According to GFN1-xTB (tight binding), hexagonal BN ((0001) biaxial strain, ε = -1%) (remark: without LO-TO splitting) has a highest Γ-point phonon frequency of 1316 cm^-1. When unstrained BN (hexagonal, AA' stacking, P63/mmc) is measured, the highest zone-centre phonon is 1366 cm⁻¹ (Raman spectroscopy).
According to rev-vdW-DF2, SnZrBa2O6 (Fm-3m, #225) (sheared by +3.6% between the [001] and [110] axes) (remark: doubtful) has a hole effective mass mh* harmonically averaged over directions of 1.236 mₑ.
According to DFT (PBEsol), cubic CaRuO3 (Pm-3m) (at 2.5 GPa) has a net magnetic moment μ of 0.27 μB per atom.
At the DFT (PBEsol) level, an isolated sheet of PtPdAsI (isotropic in-plane strain of -1%) (remark: doubtful) shows an E_vac − EF of 4.78 eV.
According to DFT-LDA, Mo2S2SeTe (P3m1, #156) ((0001) biaxial strain, ε = +1.2%) has an energy relative to the unstrained structure of 4.022 meV/atom and a mean in-plane stress σ∥ (positive = tensile) of 2.821 GPa.
At the GW (G₀W₀@PBE) level, GeS (R3m, #160) ((0001) biaxial strain, ε = -1.5%) (remark: doubtful: the gap is so narrow that the bands may be crossed or inverted) shows a computed bandgap of 0.07 eV. Experiment gives unstrained GeS (phase not stated) a band gap of 1.65 eV (direct).
At the rSCAN level, MoIrO5 (Amm2, #38) ((001) biaxial strain, ε = +2.4%) shows a density of states N(E) averaged over approximately EF ± 0.2 eV of 0.280 states/eV per atom.
According to revPBE, B2 NiAl (Pm-3m) (+0.75% biaxial strain in the (001) plane) has a density of states N(E) averaged over approximately EF ± 0.2 eV of 0.439 states/eV per atom, an average vF of 7.093 10⁵ m/s, an energy relative to the unstrained structure of 0.476 meV/atom and a mean in-plane stress σ∥ (positive = tensile) of 1.003 GPa.
At the optB88-vdW level, Cs2MnFeS4 (Imm2) (-1% biaxial strain in the (001) plane) (remark: not the ground state) shows a computed bandgap of 0.00 eV.
According to DFT (PBEsol), SrCaVO4 (I4mm) (-0.8% uniaxial strain along [001]) has a density of states N(E) averaged over approximately EF ± 0.2 eV of 0.329 states/eV per atom, a spin polarization P close to the Fermi level of 82.03 %, a maximum local spin moment of 0.571 Bohr magnetons, an energy relative to the unstrained structure of 0.641 meV/atom and a uniaxial stress (tension positive) of -1.603 GPa.
At the DFT (r2SCAN) level, GaAgSeTe (P4mm, #99) shows a volume per atom of 23.7 Å³/atom.
At the DFT (PBEsol) level, In2GaAlO6 (Cm) shows a CBM effective mass of 0.22 mₑ.